(H2O2)(Cl2)2 [P21/c]
functional: r²SCAN+D3
theoretical smallest direct band-gap energy Eg,dir: 2.73 eV

Ba2ScRuO6 [I4/mmm]
functional: r²SCAN
theoretical smallest direct band-gap energy Eg,dir: 1.17 eV

SrRuNbO6 [P-31m]
functional: r²SCAN
theoretical smallest direct band-gap energy Eg,dir: 1.19 eV

BaSe3 [P-421m]
functional: GGA-PBE
theoretical smallest direct band-gap energy Eg,dir: 1.07 eV
experiment: smallest direct gap 1.7 eV (powder, optical absorption edge)

SrPb2P2 [P63/mmc]
functional: HSE
theoretical smallest direct band-gap energy Eg,dir: 0.62 eV

CuFeI4 [I-4]
functional: r²SCAN+rVV10
theoretical smallest direct band-gap energy Eg,dir: 0.82 eV

LiYSe2 [R-3m]
functional: HSEsol
theoretical smallest direct band-gap energy Eg,dir: 3.54 eV
density: 4.72 g cm⁻³
signed distance to the hull of all other phases (positive above): -57 meV atom⁻¹

Y2HgF7 [P-1]
functional: GGA-PBE
theoretical smallest direct band-gap energy Eg,dir: 3.10 eV